Q: What does r2SCAN-L give for PtPdSe₄ [Pca2₁] (remark: doubtful: it includes the strain energy of another functional's geometry)?
A: The enthalpy of formation is -0.21 eV/atom.

Q: What does GFN1-xTB (tight binding) give for AlAg₇ [Fmmm]?
A: The volume per atom is 18.5 Å³/atom.

Task: estimate the HSE06@PBE result for zincblende GaN (uniaxial strain ∥ [110]: -1.6%).
Answer: calculated minimum direct band gap 2.995 eV
Measurements on unstrained GaN (zincblende, F-43m) find a band gap of 3.28 eV (0 K).

Task: estimate the DFT-LDA result for Mo4S2Se5Te [P3m1].
Answer: enthalpy of formation -0.73 eV/atom

Task: estimate the GFN1-xTB (tight binding) result for Al₂B₅N₄As₃ [Imm2] (in the Al₂B₅N₄P₃ lattice).
Answer: density of states within about 0.4 eV of the Fermi energy 0.296 states/eV per atom

Task: estimate the hybrid DFT (HSE06) result for CaZn2O3 [Immm].
Answer: enthalpy of formation -1.90 eV/atom

Q: What does r2SCAN+rVV10 give for Al₃InSTe₅ [Cm] (in the InSb₃STe₅ lattice)?
A: The calculated E_g is 1.01 eV.

Task: estimate the PBE0 result for Cs3Rb2CuBiSb [R3m] (at 4 GPa).
Answer: calculated E_g 2.45 eV

Task: estimate the SevenNet-l3i5 (machine-learned potential) result for CdLi₂SiS₂Se₂ [Pc].
Answer: volume per atom 22.9 Å³/atom

Task: estimate the DFT (PBEsol) result for Si₃Bi₄ [P-43m] (at p = 2 GPa).
Answer: volume per atom 29.2 Å³/atom

Q: What does DFT (PBEsol) give for MgBaPH [P4/nmm]?
A: The elastic stiffness coefficient c13 is 29.27 GPa, the elastic stiffness coefficient c33 is 47.48 GPa, the elastic stiffness coefficient c44 is 30.46 GPa, the polycrystalline Poisson's ratio ν (Hill average) is 0.227, the longitudinal acoustic velocity (polycrystalline average) is 4.595 km/s and the v_t (polycrystal) is 2.729 km/s.

Q: What does hybrid DFT (HSE06) give for MnCdSi [P4/nmm] (in the MgMnSi lattice)?
A: The density of states within about 0.2 eV of the Fermi energy is 0.305 states/eV per atom, the spin polarisation of the electronic states near the Fermi level is -14.09 % and the maximum spin magnetic moment on a single atom is 3.964 μB.

Task: estimate the SOGGA11 result for Ta₃ZrSi₂ [Fmm2].
Answer: volume per atom 17.2 Å³/atom

Q: What does DFT (r2SCAN) give for Mo₄N₃ [C2/m]?
A: The ρ is 9.310 g cm⁻³, the mean nearest-neighbor separation is 2.132 Å, the unit-cell parameter a is 10.15 Å, the b lattice parameter is 2.913 Å, the lattice parameter c is 5.257 Å and the angle between the a and c axes of the conventional cell is 102.2 °.

Q: What does DFT (r2SCAN) give for La4GeAsSe2 [P2/m]?
A: The unit-cell parameter a is 7.576 Å, the b lattice parameter is 4.374 Å, the lattice parameter c is 7.577 Å, the ρ is 6.040 g cm⁻³ and the mean nearest-neighbor separation is 3.067 Å.

Task: estimate the LAK result for Ta₂O₅ [C2/m] (under biaxial strain of -0.75% in the (010) plane).
Answer: effective mass of electrons 0.75 m_e

Task: estimate the DFT (PBEsol) result for PbSnAlKO₆ [R3] (remark: doubtful: the gap is so narrow that the bands may be inverted).
Answer: effective mass of electrons 0.28 m_e

Task: estimate the DFT (PBEsol) result for Cd4Sb2Te [I4/mmm].
Answer: density of states within about 0.2 eV of the Fermi energy 0.631 states/eV per atom

Task: estimate the hybrid DFT (HSE06) result for K₄RbCsI₆ [C2/m].
Answer: enthalpy of formation -1.69 eV/atom

Task: estimate the rVV10 result for C₂H₁₈CdN₂O₁₂S₂ [P-1].
Answer: effective mass of electrons 0.81 m_e

Q: What does DFT (r2SCAN) give for AuCuHgSnTe4 [I-4] (on the lattice of AgCuHgSnTe4)?
A: The mean nearest-neighbor separation is 2.667 Å and the mean Au-site bond distance (CN = 4) is 2.743 Å.

Task: estimate the r2SCAN+D3(BJ) result for C₂H₇ClN₄O₄Se [P-1].
Answer: enthalpy of formation -0.25 eV/atom

Q: What does r2SCAN+D3(BJ) give for C8H2Cl4O4 [C2/m] (at 3 GPa) (remark: doubtful)?
A: The effective mass of electrons is 2.10 m_e.

Q: What does MEAM (force field) give for V [Im-3m] (uniaxial strain ∥ [111]: +2.25%)?
A: The volume per atom is 13.6 Å³/atom.
When unstrained V (Im-3m) is measured, the volume is 13.86 Å³/atom (diffraction).